SnSrK2Te4 (space group No. 121) / PET-MAD-S 1.6 (machine-learned potential) / shear modulus (Hill average) 4.98 GPa / Young's modulus (Hill average) 13.59 GPa / elastic constant C11 28.60 GPa / elastic constant C12 5.28 GPa / elastic constant C13 10.83 GPa / elastic constant C33 46.12 GPa
LuAu4 (space group I4/mmm) / PET-OMAD-S (machine-learned potential) / shear modulus (Hill average) 27.32 GPa / Young's modulus (Hill average) 76.41 GPa / elastic constant C11 158.0 GPa / elastic constant C12 124.4 GPa / elastic constant C13 100.6 GPa / elastic constant C33 163.7 GPa
wurtzite GaP / r2SCAN / shear modulus (Hill average) 58.47 GPa / Young's modulus (Hill average) 143.6 GPa / elastic constant C11 172.3 GPa / elastic constant C12 54.46 GPa / elastic constant C13 34.84 GPa / elastic constant C33 199.8 GPa; vs lab value: GaP (F-43m): shear modulus 55.3 GPa (isotropic average of measured elastic constants), Young's modulus 140 GPa
Hg3Mg3Se5Te (space group No. 156) / PBEsol / shear modulus (Hill average) 13.28 GPa / Young's modulus (Hill average) 36.38 GPa / elastic constant C11 66.45 GPa / elastic constant C12 41.67 GPa / elastic constant C13 33.56 GPa / elastic constant C33 69.79 GPa
PdRb2Cl2FBr (space group No. 38) / PET-MAD-S 1.6+D3(BJ) (machine-learned potential) / shear modulus (Hill average) 9.24 GPa / Young's modulus (Hill average) 23.11 GPa / highest zone-centre vibration of the computed cell 406.9 cm⁻¹ / Poisson's ratio (Hill average) 0.251 / longitudinal speed of sound in a polycrystal 2.740 km/s / transverse speed of sound in a polycrystal 1.579 km/s
Cu3CoMg2 (space group No. 166) / PET-OMat-S (machine-learned potential) / shear modulus (Hill average) 45.28 GPa / Young's modulus (Hill average) 117.6 GPa / elastic constant C11 164.3 GPa / elastic constant C12 60.06 GPa / elastic constant C13 64.73 GPa / elastic constant C33 171.0 GPa
CdK2Br2Cl2 (space group No. 12) / PET-OMAD-S (machine-learned potential) / shear modulus (Hill average) 8.93 GPa / Young's modulus (Hill average) 23.07 GPa / highest zone-centre vibration of the computed cell 228.5 cm⁻¹ / Poisson's ratio (Hill average) 0.292 / longitudinal speed of sound in a polycrystal 3.014 km/s / transverse speed of sound in a polycrystal 1.633 km/s
Ag3Al2GaO6 (space group C2/m) / PBEsol / shear modulus (Hill average) 59.03 GPa / Young's modulus (Hill average) 158.3 GPa / highest zone-centre vibration of the computed cell 679.5 cm⁻¹ / energy of mixing from AgAlO2 and AgGaO2 in the R-3m structure 4.227 meV/atom / Poisson's ratio (Hill average) 0.341 / longitudinal speed of sound in a polycrystal 6.053 km/s